Calculated properties

Crystal, Space group, Case, Functional, Remark, Result, experiment
KNaSnPbBr₆, R3, -, PBEsol, -, elastic constant C33 22.73 GPa; elastic constant C44 7.74 GPa; highest zone-centre vibration of the computed cell 147.9 cm⁻¹; energy of mixing from KNaPb2Br6 and KNaSn2Br6 in the R3 structure 1.065 meV/atom; Poisson's ratio (Hill average) 0.383; longitudinal speed of sound in a polycrystal 2.516 km/s, -
SrGeF6, Fm-3m, -, PBEsol, -, mean electronic relative permittivity 1.876; long-wavelength refractive index (mean over directions) 1.370; birefringence (extraordinary less ordinary index) 0.000; lowest optical phonon at the zone centre (negative if imaginary) -26.20 cm⁻¹, -
Li₃YSb₂, P3̄m1, -, HSE06, -, calculated band gap 0.19 eV, -
Ca₃S₂Te, P3̄m1, -, r2SCAN, without LO-TO splitting, highest zone-center phonon frequency 295 cm⁻¹, -
orthorhombic LaYO3, Pnma, at 9 GPa, r2SCAN, -, longest distance from La to its first shell of neighbours 2.754 Å; change in volume -5.419 %, -
RbCdP, P6̄m2, -, HSE06, -, calculated band gap 0.86 eV, -
ordered Hf₀.₅Zr₀.₅Hg, P4mm, -, HSE06, -, formation energy -0.09 eV per atom, -
Ti₆IrBi, Pm3̄, -, r2SCAN, -, lattice constant a 5.134 Å; density 8.448 g/cm³; mean distance to the nearest neighbour 2.521 Å; shortest distance from Ti to its first shell of neighbours 2.404 Å; longest distance from Ti to its first shell of neighbours 2.404 Å, -
CaCo₂Si₂, I4/mmm, -1.2% biaxial strain in the (001) plane, PET-MAD-S 1.6 (machine-learned potential), -, lowest optical phonon at the zone centre (negative if imaginary) 219.2 cm⁻¹, -
Ni₃SnN, Pm3̄m, "+3% biaxial strain in the (111) plane, other dimensions held", r2SCAN, -, lowest optical phonon at the zone centre (negative if imaginary) -72.57 cm⁻¹, -
α-ditantalum carbide, -, +0.8% biaxial strain in the (11-20) plane, r2SCAN, -, volume 14.0 Å³ per atom, "unstrained Ta2C (P-3m1): volume = 13.77 Å³/atom (293 K, diffraction)"
NaH₂N, P4̄2₁m, -0.5% biaxial strain in the (001) plane, LDA, without LO-TO splitting, highest zone-center phonon frequency 3218 cm⁻¹, "unstrained NaH2N (Fddd): highest zone-centre phonon = 3258 cm⁻¹ (powder, 295 K, Raman spectroscopy)"
VFeIrPt, Pmmm, -, PBEsol, doubtful, net magnetic moment 0.40 μB per atom, -
AuGeP₂, I4̄2d, -, vdW-DF3-opt2, -, density of states within about 0.2 eV of the Fermi level 0.485 states/eV per atom, -
ordered MgSe₀.₅Te₀.₅, R3̄m, -, PET-OMAD-S (machine-learned potential), without LO-TO splitting, highest zone-center phonon frequency 297 cm⁻¹, -
Mg2Ga3, R-3m, -, HSE06, -, formation energy -0.07 eV per atom, -
MgLa2TiO6, C2/m, -, PBEsol, -, volume 12.0 Å³ per atom, MgLa2TiO6 (P21/c): volume = 12.10 Å³/atom (diffraction)
Zr₂NiAl, Pmm2, -, PET-OMat-S (machine-learned potential), without LO-TO splitting, highest zone-center phonon frequency 346 cm⁻¹, -
BiSbAlS₄Br, Cm, -2.4% biaxial strain in the (001) plane, r2SCAN+D3(BJ)-ATM, -, volume 23.2 Å³ per atom, -
ordered Cd₀.₂₅Zn₀.₇₅Se₀.₅Te₀.₅, Cm, +1.2% biaxial strain in the (001) plane, HSE06, -, volume 27.8 Å³ per atom, -
ordered TaNbGe₀.₅Si₀.₅, P4mm, on the lattice of Ta2Zr2GeSi, PBEsol, without LO-TO splitting, highest zone-center phonon frequency 352 cm⁻¹, -
GaAlAs2, P3m1, -, r2SCAN, -, lattice constant a 4.000 Å; lattice constant c 6.589 Å; density 4.485 g/cm³; mean distance to the nearest neighbour 2.454 Å; shortest distance from Ga to its first shell of neighbours 2.458 Å; longest distance from Ga to its first shell of neighbours 2.463 Å, -
ordered Ba₀.₅Ca₀.₅MgIn, P3̄m1, -, r2SCAN-L, -, formation energy -0.38 eV per atom, -
LuWO₄, P2/c, at 5 GPa, PBEsol, -, density of states within about 0.4 eV of the Fermi level 0.435 states/eV per atom, -
CaAuZn₂Si, I4mm, "-3.6% uniaxial strain along [100], other dimensions held", HISS, -, "density of states within about 0.2 eV of the Fermi level 0.264 states/eV per atom; energy relative to the unstrained cell 11.26 meV/atom; uniaxial stress, positive in tension -5.356 GPa", -
NbAlCo₄, F4̄3m, -, PET-OMat-S (machine-learned potential), -, shear modulus (Hill average) 71.08 GPa; Young's modulus (Hill average) 191.1 GPa; elastic constant C11 279.5 GPa; elastic constant C12 167.4 GPa; elastic constant C44 83.33 GPa; Poisson's ratio (Hill average) 0.344, -
TaMo₃Au₂, Amm2, -, PET-OMAD-S (machine-learned potential), -, formation energy 0.04 eV per atom, -
InGaAl2N4, I-4, -, r2SCAN, -, lattice constant a 4.569 Å; lattice constant c 9.040 Å; density 5.182 g/cm³; mean distance to the nearest neighbour 1.932 Å; shortest distance from N to its first shell of neighbours 1.888 Å; longest distance from N to its first shell of neighbours 2.137 Å, -
ordered Cu₂Te₀.₅Se₂.₅, I4/m, -, SevenNet-l3i5 (machine-learned potential), -, volume 18.7 Å³ per atom, -
Rb₂NaCe₃S₆, C2/m, -, PBEsol, -, formation energy -1.72 eV per atom, -
rock-salt LaSe, Fm-3m, -, LDA, -, volume 26.7 Å³ per atom, volume = 27.60 Å³/atom (diffraction)
SrPdO3, Cmcm, -, PBEsol, doubtful, static dielectric constant 15.7, -